DFT results

crystal	space group	case	functional	remark	result
CuPt₂B₂	P3̄m1, #164	-	r2SCAN	-	E_form -0.07 eV/atom
Ta5NbIr4Pt2Al4Sb2	C222	temperature: 300	Boltzmann equation in PET-MAD, on a structure that the potential relaxed and DFT didn't	-	proportion of lattice thermal conductivity due to interband phonon tunnelling at room temperature (Boltzmann transport, machine-learned interatomic potential) 0.88 %; τ_4ph⁻¹/τ_tot⁻¹ for heat-carrying phonons at room temperature (machine-learned potential, Boltzmann equation) 4.1 %; phonon mean free path at 50% cumulative lattice thermal conductivity at room temperature (BTE, machine-learning potential) 101.1 nm; lattice contribution to the a-axis thermal conductivity at room temperature (MLFF + BTE) 18.07 W m⁻¹ K⁻¹; κ_lat along the b axis at room temperature from the phonon Boltzmann equation with a machine-learned potential 12.42 W m⁻¹ K⁻¹; c-axis κ_lat at room temperature from Boltzmann transport with a machine-learned force field 18.64 W m⁻¹ K⁻¹
beta-silver orthovanadate	-	-	PET-MAD corrected by r²SCAN, by classical dynamics	an upper limit	logarithm of the silver tracer diffusion coefficient D* (or its upper limit) in the pristine crystal at 600 K -8.13 log₁₀ of cm²/s; log₁₀ Ag-ion conductivity (or upper bound) of the defect-free crystal at 600 K from MD with a DFT-corrected potential -3.25 S/cm
calcium strontium orthosilicate (SrCaSiO₄)	P2₁/c, #14	(101) facet	r2SCAN	-	surface energy σ 0.92 J m-2
europium hafnate (Eu₂Hf₂O₇)	Fd3̄m, #227	-	HSE06	-	calculated E_gap 3.02 eV
CuK₂As	Cmcm, #63	-	HSE06	-	magnetization M 0.00 μB/atom
Hf₂₂N₂₃	P3̄m1, #164	-	r2SCAN	-	calculated E_gap 0.00 eV
Lu4O2NH5	P-42m	-	HSE06	-	calculated E_gap 3.51 eV
Cu₄MnTh	F4̄3m, #216	-	r2SCAN	-	volume 15.5 Å3/atom
Hf₁₀Y₉N₂₀	P1̄, #2	-	r2SCAN	-	magnetization M 0.00 μB/atom
Sc₄Y₃NaSi₃Te	P4/nmm, #129	-	r2SCAN	-	volume 23.8 Å3/atom
Zn₃Se₂S	Cmc2₁, #36	-	r²SCAN+rVV10	-	shear modulus μ 31 GPa; Young's modulus 81 GPa
CuY₂O₄(311) slab	Cmce, #64	-	r²SCAN+U+rVV10	-	ionisation energy 5.83 eV
Hg₂₃Mg₇LiBS₃₂	Cm, #8	-	HSEsol	-	magnetization M 0.00 μB/atom
PtIr₆Mg₄As₆	Im3̄m, #229	-	r2SCAN	-	E_form -0.49 eV/atom
HfV2O7	Pa-3	-	r²SCAN+U	-	calculated direct band gap 3.11 eV
Zn₂FeRuP₄O₁₄(11̄0) slab	P1̄, #2	-	RPBE	relaxed again to a volume 9% larger than its try's	H adsorption energy (RPBE) -0.04 eV
TaAlAgLaO₆	P4/nmm, #129	-	DD-r²SCANH with spin-orbit coupling	-	calculated E_gap 5.34 eV
strontium orthoborate (Sr₃(BO₃)₂)	R3̄c, #167	-	an estimate of Ce³⁺'s light (r²SCAN+U ΔSCF and a learned potential's force constants)	-	predicted Stokes shift ΔS of the Ce³⁺ activator 0.34 eV; estimated bandwidth of each component of the Ce³⁺ emission doublet at room temperature 232 meV
ordered Ge₀.₈₇₅Si₀.₁₂₅O₂	Cmmm, #65	-	r²SCAN+rVV10	-	E_form -2.03 eV/atom
Ni₂Rb₂C₆O₁₅	R3̄c, #167	-	r²SCAN+U	the magnetic order is undecided	magnetization M 0.00 μB/atom
scheelite LuLF(100) slab	-	-	r2SCAN	-	surface energy σ 0.73 J m-2
Cu₆Ni₃₀Ta₆KTe₆	Cmmm, #65	-	r²SCAN+rVV10	-	bulk elastic modulus 52 GPa
SnHfCl₂F₄	Cm, #8	-	optB86b-vdW	-	E_form -2.77 eV/atom